Computed values

According to r2SCAN+rVV10, SrSbO2I (Cmcm) has a ρ of 5.61 g cm⁻³, a ΔE vs. competing phases of -76 meV per atom and an energy of cohesion of 4.48 eV atom⁻¹. According to r2SCAN+U, V₃Ni₂BiNa₂O₁₂(110) (I4₁/acd) has a VBM depth below vacuum of 6.48 eV. At the DFT (r2SCAN) level, the (101) surface of MgZrSb (Pnma) shows an E_surf of 0.69 J m-2. According to DFT (r2SCAN), ScFe₃O₆ (Ia-3) has an E_form of -2.16 eV atom⁻¹. According to DFT (r2SCAN), AlN (Pmn21) has a bulk modulus K of 205 GPa. Experimentally, AlN (P63mc) has a bulk modulus of 200 GPa. At the r2SCAN+D4 level, AlGa₃TeSe₃ (Cm) shows a calculated Eg (direct) of 1.21 eV. According to DFT (r2SCAN), AlO₂H (R3m) has a bulk modulus K of 128 GPa. Measurements on AlO2H (phase not stated) find a bulk modulus of 134 GPa. According to DFT (r2SCAN), Pr₄Na₅Ge₄O₁₆F (I-4) has a mean linear thermal expansion coefficient at room temperature within the full quasi-harmonic approximation (r2SCAN) of 14.9 ×10⁻⁶ K⁻¹, a percentage of the positive CTE contribution offset by negative-Grüneisen modes at room temperature (r2SCAN) of 0.00 % and an absolute difference between the r2SCAN mean linear thermal expansion coefficient at room temperature and 17 × 10⁻⁶/K of 3.2 ×10⁻⁶ K⁻¹. According to r2SCAN+U, V₂O₃ (Ibca) has a calculated electronic band gap of 0.92 eV. Experiment gives V2O3 (monoclinic, antiferromagnetic insulator, C2/c) a band gap of 0.75 eV (single crystal, optical conductivity). According to DFT (r2SCAN), Ga (Cmce) has a magnetic moment per atom of 0.00 μ_B/atom. According to DFT (r2SCAN), RbYTe2 (P63/mmc) has an average volume per atom of 37.6 Å³/atom. According to DFT (r2SCAN), MoW₃C₃ (P6₃mc) has an E_form of -0.07 eV atom⁻¹. According to DFT (PBEsol), TlRaO3 (Pm-3m) has a fully quasi-harmonic average linear thermal expansivity at room temperature using the PBEsol functional of 36.1 ×10⁻⁶ K⁻¹ and a proportion of the positive thermal expansion contribution cancelled by negative-Grüneisen phonons at room temperature in PBEsol of 0.00 %. According to DFT (r2SCAN), Sc₅SiSe₄(001) (I4/m) has an E_surf of 0.61 J m-2. According to Boltzmann equation in r2SCAN, Be₃ZnTe₄ (P-43m) has a fractional contribution of intermode tunnelling to κph at room temperature from the phonon Boltzmann equation in r2SCAN of 0.72 %, a κph anisotropy ratio (max/min, 300 K, r2SCAN-BTE) of 1.00, a lattice thermal conductivity along the least conductive direction at room temperature (r2SCAN) of 24.2 W/mK, an average phonon linewidth-to-frequency ratio at room temperature from the Boltzmann transport equation with r2SCAN of 0.46 % and an average lattice thermal conductivity at room temperature from the Boltzmann transport equation with r2SCAN of 24.18 W/mK. According to linear response in r2SCAN, Al₆NbZr (Fm-3m) (spin-orbit: if heavy) has an EPC constant λ of 0.57. At the r2SCAN+rVV10 level, BiRbO₂ (C2/c) shows an E_form of -1.51 eV atom⁻¹. At the perturbation theory (r2SCAN) level, Cu2AgSnP7 (P21) shows a clamped-ion permittivity ε∞ used for AMSET transport calculations of 15.8. At the DFT (r2SCAN) level, Ta₇Hf₃C₆ (R-3m) shows a bulk modulus K of 254 GPa. At the r2SCANh level, Ta₂Ba₃O₅N₂ (Cmc2₁) shows an E_form of -2.73 eV atom⁻¹. At the r2SCAN+rVV10 level, MgPo (R-3m) shows an average volume per atom of 28.4 Å³/atom. According to Boltzmann equation in r2SCAN, Mg₂B₂O₅ (P-1) has a fractional contribution of intermode tunnelling to κph at room temperature from the phonon Boltzmann equation in r2SCAN of 4.77 %, a κph anisotropy ratio (max/min, 300 K, r2SCAN-BTE) of 1.51, a smallest eigenvalue of the κL tensor at room temperature (r2SCAN-BTE) of 8.82 W/mK, an average phonon linewidth-to-frequency ratio at room temperature from the Boltzmann transport equation with r2SCAN of 1.31 % and a directionally averaged lattice contribution to the thermal conductivity at room temperature (DFT, r2SCAN) of 11.2 W/mK. At the TASK level, GaCsS₂-mC16 (C2/c) shows a calculated Eg,dir^TASK − Eg,fund^TASK of 0.05 eV. At the GW (G0W0 from r2SCAN) level, HgCd3Se4 (P-43m) (start: r²SCAN) shows a calculated electronic band gap of 1.13 eV. According to DFT (r2SCAN), GaNi₈Co₇ (I4/mmm) has a magnetic moment per atom of 1.13 μ_B/atom. At the DFT (PBEsol) level, ScHfB4 (C2/m) shows a phonon-limited resistivity along the most conductive direction at room temperature of 7.39 μΩ cm, an electrical resistivity anisotropy ratio (max/min) of 1.48, a phonon-limited electrical resistivity at 77 K from the Ziman formula of 0.40 μΩ cm, a phonon-limited TCR at room temperature of 0.540 % per K, a Drude scattering time τ at room temperature of 24.9 fs and an unscreened plasma energy ħω_p calculated with the PBEsol functional of 4.83 eV. According to rev-vdW-DF2, PbSe (R-3m) has a ρ of 7.48 g cm⁻³, a ΔE vs. competing phases of 227 meV per atom and a total DOS at the Fermi energy of 0.01 per eV per atom. Experiment gives PbSe (Fm-3m) a density of 8.15 g/cm³ (300 K). At the DFT (r2SCAN) level, TiNi₇Li₃O₁₁(010) (P1) (remark: may be polar) shows an E_surf of 1.42 J m-2. According to hybrid DFT (HSE06), Ir₃AgS₆ (C2/m) has a high-frequency dielectric constant ε∞ of 9.14, a lowest zone-center optical phonon frequency of 40 cm⁻¹ and a frequency of the highest optical mode at the Γ point (LO–TO splitting included) of 456 cm⁻¹. At the HSE06+D3 level, SnSbSeSF (C2/m) (remark: without LO-TO splitting) shows a highest optical phonon frequency at Γ of 368 cm⁻¹. At the Boltzmann equation in the hybrid HSE06, with Si's mass set to 72.6 level, PtSiS (Pca2₁) (temperature: 300, mass of: Si, mass: 72.6) shows an average lattice thermal conductivity at room temperature from the Boltzmann transport equation (HSE06, mass of one element changed) of 30.86 W/mK, a κL along the highest-κL direction with one element's mass modified (BTE, HSE06, 300 K) of 36.47 W/mK, a phonon thermal conductivity κph in the lowest-κ direction at room temperature, from the Boltzmann equation with the HSE06 hybrid functional and a modified mass for one element of 23.68 W/mK, a κL,max/κL,min at room temperature (HSE06 phonon BTE, mass of one element altered) of 1.54, a directionally averaged lattice thermal conductivity of the isotopically pure crystal at room temperature from the Boltzmann transport equation using HSE06, with an altered atomic mass for one element of 31.64 W/mK and a mean relative phonon linewidth at room temperature (BTE, HSE06, one element's mass changed) of 0.25 %. At the Eliashberg theory (on r2SCAN's linear response, with PBEsol's spin-orbit correction) level, YTe (P6₃/mmc) (spin-orbit: if heavy) shows a r2SCAN superconducting coherence length in the clean limit, including any spin-orbit correction of 2904 nm and an electron–phonon coupling constant times mean square phonon energy (r2SCAN, including any spin–orbit correction) of 65 meV².